DFT results

Task: estimate the DFT (r2SCAN) result for CsLiZnF6 in P312.
Answer: volume 16.4 Å³/atom

Task: estimate the PET-OMAD-S (machine-learned potential) result for IrPt in R-3m.
Answer: volume 14.5 Å³/atom

Q: What does MACE-MPA-0 (machine-learned potential) give for Ta3NbAs4O4 in P1, no. 1?
A: The volume is 16.0 Å³/atom.

Task: estimate the WC result for WVN in P3m1, no. 156.
Answer: volume 11.3 Å³/atom

Task: estimate the DFT (r2SCAN) result for Ca6ZrS8 in Fm-3m, no. 225.
Answer: volume 24.1 Å³/atom

Task: estimate the DFT (r2SCAN) result for InGa2PSb2 in P3m1, no. 156.
Answer: volume 27.9 Å³/atom

Task: estimate the PET-OMat-S+D3(BJ) (machine-learned potential) result for Hf3Zr2S6Se4 in P3m1, no. 156 (under 0.5 GPa).
Answer: volume 22.4 Å³/atom

Task: estimate the DFT (r2SCAN) result for BeZn2S3 in Imm2, no. 44 (under 3 GPa).
Answer: volume 17.1 Å³/atom

Task: estimate the hybrid DFT (HSE06) result for Pt3Au6ZnHg2 in Cmm2, no. 35 (under biaxial strain of -2% in the (100) plane).
Answer: volume 17.0 Å³/atom

Task: estimate the r2SCAN-L result for KAg2SbSe4 in I-42m, no. 121 (under biaxial strain of +0.5% in the (100) plane).
Answer: volume 29.1 Å³/atom

Q: What does DFT (PBEsol) give for WPO4 in Amm2, no. 38 (remark: doubtful: two programs disagree under PBEsol)?
A: The volume is 15.5 Å³/atom.

Task: estimate the DFT (r2SCAN) result for CdGa2O4 in P-42m, no. 111 (under biaxial strain of +1.2% in the (001) plane).
Answer: volume 14.2 Å³/atom

Task: estimate the SCAN result for V in Im-3m, no. 229 (starting from the R-3m structure).
Answer: volume 13.2 Å³/atom
Experimentally, it has a volume of 13.94 Å³/atom (diffraction).

Q: What does DFT (r2SCAN) give for YAlCO in P6_3mc, no. 186?
A: The volume is 13.4 Å³/atom.

Q: What does DFT (r2SCAN) give for Na3PS4 in Pmn2_1, no. 31?
A: The volume is 25.8 Å³/atom.
When Na3PS4 (P-421c) is measured, the volume is 21.44 Å³/atom (300 K, diffraction).

Q: What does hybrid DFT (HSE06) give for RhIn2 in I4/mcm, no. 140?
A: The volume is 20.1 Å³/atom.

Q: What does DFT-LDA give for H4NF-I?
A: The volume is 9.4 Å³/atom.
Experiment gives it a volume of 10.17 Å³/atom (diffraction).

Q: What does DFT (PBEsol) give for stannite-type Cu2CdSnSe4?
A: The volume is 24.0 Å³/atom.
As measured, it has a volume of 24.26 Å³/atom (diffraction).

Task: estimate the DFT (r2SCAN) result for AlN in F-43m (+1.5% uniaxial strain along [111]).
Answer: volume 10.5 Å³/atom
When unstrained AlN (P63mc) is measured, the volume is 10.43 Å³/atom (diffraction).

Task: estimate the DFT (r2SCAN) result for Nb3N in P-6m2, no. 187.
Answer: volume 14.9 Å³/atom

Q: What does HSE12+SOC give for LuTaS4 in C2/c, no. 15 (+1% uniaxial deformation along [001])?
A: The volume is 21.1 Å³/atom.

Q: What does hybrid DFT (HSE06) give for Ca2FeO3 in P-3m1, no. 164?
A: The volume is 12.4 Å³/atom.

Task: estimate the hybrid DFT (HSE06) result for Ag2ZnPbS4 in I-4.
Answer: volume 24.0 Å³/atom

Task: estimate the DFT (PBEsol) result for MgHgO2 in R-3m, no. 166.
Answer: volume 13.3 Å³/atom